Calculated properties

Calculations on Mo$_{3}$W$_{4}$Nb$_{2}$ (No. 164) with SevenNet-0 (machine-learned potential) yield an elastic stiffness coefficient c$_{44}$ of 38.67 GPa, a ν$_{H}$ of 0.430, a polycrystalline longitudinal sound velocity of 4.855 km s⁻¹, a transverse elastic wave velocity in the polycrystal of 1.700 km s⁻¹ and an elastic-constant Debye temperature T$_{D}$ of 225.8 K. In the lab, InNaS2 (R-3m) shows a volume of 20.76 Å³/atom (diffraction). With HSE06, we obtain for InNaS$_{2}$ (No. 122) a V/N of 26.9 A^3/atom.